Simulation summary

Formula; Space group; Case; measured; Method; Remark; Result
SbAsSe3; Pnma, No. 62; tellurium at the antimony position (Te_{Sb}); -; r2SCAN+rVV10 with HSE06 band edges; -; photoluminescence linewidth at 300 K for recombination of a valence-band hole with the defect in charge state -1 0.24 eV
Al6C3N2 (10-11) surface; R-3m, No. 166; Al termination above N; -; r2SCAN; -; change in distance of the outermost Al atoms from the slab midplane on relaxation -0.37 Å
cubic In2O3; -; zinc at the indium position adjacent to an indium vacancy (Zn_{In}–V_{In}); -; HSE06; "the host may rearrange around Zn_In–v_In(0); the host may rearrange around v_In(+1)"; binding energy Eb (positive = bound) for (Zn_{In}–V_{In}) (q = 0) formed from Zn_{In} (q = -1) + V_{In} (q = +1) 1.35 eV
AlCa3P3; Pnma, No. 62; silicon at the aluminum position (Si_{Al}); -; r2SCAN with HSE06 band edges; further charges may be stable; "unpaired-electron count n_unp at a net charge of +1 0.00; unpaired-electron count n_unp at a net charge of 0 1"
BaGeTeO6; P312, No. 149; antimony at the tellurium position (Sb_{Te}); -; r2SCAN with HSE06 band edges; further charges may be stable; "unpaired-electron count n_unp at a net charge of 0 1; unpaired-electron count n_unp at a net charge of -1 0.00"
RhScF6; R-3, No. 148; oxygen at the fluorine position (O_{F}), at the defect's most favorable μ limit; -; r2SCAN with HSE06 band edges; -; "ΔEf(q = 0) with the Fermi energy at the VBM 1.45 eV; ΔEf(q = -1) with the Fermi energy at the VBM 4.14 eV"
Ba2GeSb4S10; P42/mbc, No. 135; aluminum at the germanium position (Al_{Ge}), at the defect's most favorable μ limit; -; r2SCAN+rVV10 with HSE06 band edges; -; formation energy for EF in the middle of the band gap 0.17 eV
high-temperature clinoenstatite (MgSiO3); C2/c; P on Si's site; -; DD-RSH-CAM; -; "charge-state transition level (-1/+1) referenced to the VBM 6.99 eV; charge-state transition level (-1/+1) under the CBM 2.09 eV"
BaCa2Se3; P-3m1; (10-10) surface, ending in Se (out of CaSe) over Ca (out of CaSe) and BaSe; -; r2SCAN+rVV10; -; change in distance of the outermost Se atoms from the slab midplane on relaxation -0.14 Å
As2Se2S; C2/m, No. 12; samarium substituting for arsenic, 4i, frac. coords. 0.29 0 0.87, growth conditions minimizing the defect's E_form; -; r2SCAN+rVV10 with HSE06 band edges; further charges may be stable; "ΔEf(q = 0) with the Fermi energy at the VBM 0.66 eV; ΔEf(q = -2) with the Fermi energy at the VBM 2.27 eV"
CaGeO3 perovskite; Pnma; O vacancy, site 8d at 0.21 0.54 0.71; -; r2SCAN with HSE06 band edges; -; "unpaired-electron count n_unp at a net charge of +2 0.00; unpaired-electron count n_unp at a net charge of +1 1; unpaired-electron count n_unp at a net charge of 0 0.00"
In4CdP4Se; R3m, No. 160; yttrium at the cadmium position (Y_{Cd}), at the defect's most favorable μ limit; -; r2SCAN+rVV10 with HSE06 band edges; -; formation energy for EF in the middle of the band gap 0.98 eV
TiZrCa2Si2O10; P-1, No. 2; lithium at the calcium position (Li_{Ca}); -; r2SCAN with HSE06 band edges; further charges may be stable; "unpaired-electron count n_unp at a net charge of +2 1; unpaired-electron count n_unp at a net charge of +1 0.00; unpaired-electron count n_unp at a net charge of 0 1; unpaired-electron count n_unp at a net charge of -1 0.00"
Ta2MnTe6 (20-1) surface; C2/m, No. 12; Te termination above 2 Te; -; r2SCAN+rVV10; -; γ_surf 0.22 J/m2
GaHo3O6 (110) surface; Cmc21, No. 36; O termination above Ho, from the bulk band edges; -; r2SCAN; 4f levels left out; CBM depth below vacuum 1.38 eV
SnSrO3 (011) surface; Imma, No. 74; half a layer of O termination above Sr, from the bulk band edges; SnSrO3 (Pnma): ionisation energy = 8.024 eV (film, 11 nm, in situ UPS); HSE06; -; E_vac − E_VBM 5.99 eV